In the lab, Ru2Th (Fd-3m) shows a volume of 18.67 Å³/atom (diffraction). Ru2Th [Fd-3m] was studied in the RPA on the volume (on r2SCAN's orbitals), where its volume in the random-phase approximation equals 18.83 Å³/atom.
Within the RPA on the volume (on r2SCAN's orbitals), SnOsTh2 [Fm-3m] is found to have a volume in the random-phase approximation of 25.61 Å³/atom.